Q: What does DFT-PBEsol give for Cu (uniaxial strain ε = +1% along [111])?
A: The phonon-limited resistivity at 300 K is 1.7 μΩ cm.
In the lab, unstrained Cu (Fm-3m) shows a resistivity of 1.72 μΩ cm (OFHC copper).

Q: What does DFT-r2SCAN give for CaF2-type CoSi2 (uniaxial strain ε = +0.75% along [001])?
A: The phonon-limited resistivity at 300 K is 9.0 μΩ cm.
When unstrained CoSi2 (fluorite, Fm-3m) is measured, the resistivity is 15 μΩ cm (298 K, approximate).

Q: What does DFT-PBEsol give for cubic ZrC (at 4 gigapascals)?
A: The phonon-limited resistivity at 300 K is 14.8 μΩ cm.
Experiment gives ZrC (cubic, Fm-3m) at ambient pressure a resistivity of 63 μΩ cm.

Q: What does DFT-PBEsol give for TaMo2 [I4/mmm]?
A: The phonon-limited resistivity at 300 K is 3.9 μΩ cm.

Task: estimate the DFT-PBEsol result for CrB-type NbB [Cmcm] (uniaxial strain ε = -0.5% along [010]).
Answer: phonon-limited resistivity at 300 K 8.8 μΩ cm
In the lab, unstrained NbB (Cmcm) shows a resistivity of 64.5 μΩ cm (293 K, compiled value from a 1956 measurement).

Q: What does DFT-r2SCAN give for Ti3AlB [Pm-3m]?
A: The phonon-limited resistivity at 300 K is 42.7 μΩ cm.

Q: What does DFT-r2SCAN give for CsCl-type MgAu?
A: The phonon-limited resistivity at 300 K is 5.9 μΩ cm.

Task: estimate the DFT-PBEsol result for W2NbCN2 [P3m1].
Answer: phonon-limited resistivity at 300 K 25.1 μΩ cm

Q: What does DFT-r2SCAN give for fluorite-type NiSi2 (uniaxial strain ε = -0.75% along [001])?
A: The phonon-limited resistivity at 300 K is 11.6 μΩ cm.
In the lab, unstrained NiSi2 (Fm-3m) shows a resistivity of 50 μΩ cm.

Task: estimate the DFT-r2SCAN result for Be [P63/mmc].
Answer: phonon-limited resistivity at 300 K 3.2 μΩ cm
In the lab, it shows a resistivity of 4 μΩ cm (298 K, conductivity).

Q: What does DFT-PBEsol give for HfNbC2 [R-3m]?
A: The phonon-limited resistivity at 300 K is 18.4 μΩ cm.

Task: estimate the DFT-PBEsol result for HfZn2 [Fd-3m] (at the lattice parameters of HfW2) (remark: doubtful).
Answer: phonon-limited resistivity at 300 K 86.2 μΩ cm

Q: What does DFT-PBEsol give for NaCl-type HfC (biaxial ε∥ = +0.5%, (110) plane)?
A: The phonon-limited resistivity at 300 K is 13.8 μΩ cm.
Measurements on unstrained HfC (rock salt, Fm-3m) find a resistivity of 45 μΩ cm.

Task: estimate the DFT-PBEsol result for PdNiSi4 [P4/mmm].
Answer: phonon-limited resistivity at 300 K 19.2 μΩ cm

Task: estimate the DFT-PBEsol result for B2 CuPd [Pm-3m] (remark: doubtful).
Answer: phonon-limited resistivity at 300 K 4.4 μΩ cm
Measurements on it find a resistivity of 5.48 μΩ cm (polycrystal, 295 K, resistometry).

Task: estimate the DFT-PBEsol result for HfTiC2 [P4/mmm].
Answer: phonon-limited resistivity at 300 K 17.5 μΩ cm